Computed values

hexagonal Pb<sub>5</sub>Rh<sub>3</sub>Sr (P6/mmm)
functional: r2SCAN
density: 10.11 g/cm3
cohesive energy (E<sub>coh</sub>): 3.78 eV/atom
electronic DOS g(E<sub>F</sub>): 0.534 per eV per atom

CaIrSb (F-43m), wavelength: 633, thickness: 10
functional: PBEsol, from the optical spectrum
intraband plasma frequency: 4.90 eV

cubic NbAg<sub>3</sub>S<sub>4</sub> (P-43m), temperature: 300, bands: hse06, doping: 19
functional: Boltzmann transport at a constant relaxation time (r2SCAN's bands fitted to HSE06's, with spin-orbit coupling)
Seebeck coefficient at room temperature and an electron concentration of 10¹⁹ cm⁻³ in the constant relaxation time approximation: -433 μV/K
m*<sub>cond</sub> (10¹⁹ electrons/cm³, 300 K): 1.47 m_e
Fermi surface complexity factor at an electron concentration of 10¹⁹ cm⁻³ and 300 K: 2.7
(S²σ)_max for electron doping (CRTA, τ = 10 fs, T = 300 K): 13.5 μW/(cm K²)
best-axis power factor S²σ at optimal electron doping at room temperature for a relaxation time of 10 fs: 13.5 μW/(cm K²)
n-type power factor anisotropy at room temperature (best-axis peak over worst-axis value at the same doping): 1.0

monoclinic CuTe<sub>2</sub>I (P2<sub>1</sub>/c)
functional: r2SCAN+rVV10
effective hole mass m<sub>h</sub>* along the direction of largest mass: 2.13 m_e
VB1–VB2 splitting at the VBM: 0.26 eV
minimum interband spacing to the next-higher band over near-edge electron states: 0.00 eV
minimum VB1–VB2 splitting over states near the VBM: 0.00 eV
mean effective mass m* of the heavier charge carrier: 1.48 m_e

triclinic HgCsSiTe<sub>3</sub> (P-1)
functional: r2SCAN+rVV10
formation energy from the elements: -0.5 eV/atom

hexagonal CuLuSi (P6<sub>3</sub>/mmc)
functional: PBEsol
average volume per atom: 17 Å^3/atom
experiment: volume = 17.33 Å³/atom (diffraction)

orthorhombic BiCa<sub>2</sub>TlTe<sub>4</sub> (Cmmm)
functional: r2SCAN+rVV10
average volume per atom: 33 Å^3/atom

triclinic TaTi<sub>6</sub>Ho<sub>9</sub>O<sub>28</sub> (P1)
functional: r2SCAN
ion-clamped dielectric constant: 4.90
lowest zone-center optical phonon frequency: 39 cm⁻¹
maximum phonon frequency ω<sub>max</sub> at Γ (with NAC): 859 cm⁻¹
mean polar phonon frequency: 96 cm⁻¹